DFT results

We ran a Pourbaix diagram (r2SCAN, with tabulated energies of ions and oxides) on RbBiCd2Se4 (P-3m1) and found that its largest share of its atoms other than O and H that dissolve or leave as gas at pH 7 from −0.7 to 0.7 V is 81 %, its volume of the solids with oxygen that it turns into where it is least stable at pH 7 from −0.7 to 0.7 V, over its own is 0.3 and its largest driving force to decompose in water at pH 7 from −0.7 to 0.7 V is 0.52 eV per atom. When tolovkite (IrSbS) is calculated with a Pourbaix diagram (r2SCAN+rVV10, with tabulated energies of ions and oxides), the largest share of its atoms other than O and H that dissolve or leave as gas at pH 7 from −0.7 to 0.7 V is 67 %, the volume of the solids with oxygen that it turns into where it is least stable at pH 7 from −0.7 to 0.7 V, over its own is 0.0 and the largest driving force to decompose in water at pH 7 from −0.7 to 0.7 V is 1.18 eV per atom. We ran a Pourbaix diagram (r2SCAN, with tabulated energies of ions and oxides) on ThOSe (P4/nmm) and found that its largest share of its atoms other than O and H that dissolve or leave as gas at pH 7 from −0.7 to 0.7 V is 50 %, its volume of the solids with oxygen that it turns into where it is least stable at pH 7 from −0.7 to 0.7 V, over its own is 0.8 and its largest driving force to decompose in water at pH 7 from −0.7 to 0.7 V is 0.74 eV per atom. We ran a Pourbaix diagram (r2SCAN, with tabulated energies of ions and oxides) on tetragonal TlInSe$_{2}$ (I4/mcm) and found that its largest share of its atoms other than O and H that dissolve or leave as gas at pH 7 from −0.7 to 0.7 V is 75 %, its volume of the solids with oxygen that it turns into where it is least stable at pH 7 from −0.7 to 0.7 V, over its own is 0.6 and its largest driving force to decompose in water at pH 7 from −0.7 to 0.7 V is 0.60 eV per atom. We ran a Pourbaix diagram (r2SCAN, with tabulated energies of ions and oxides) on ordered Hg$_{0.5}$Zn$_{0.5}$Te (I$\bar{4}$2d) and found that its largest share of its atoms other than O and H that dissolve or leave as gas at pH 7 from −0.7 to 0.7 V is 75 %, its volume of the solids with oxygen that it turns into where it is least stable at pH 7 from −0.7 to 0.7 V, over its own is 0.0 and its largest driving force to decompose in water at pH 7 from −0.7 to 0.7 V is 0.62 eV per atom.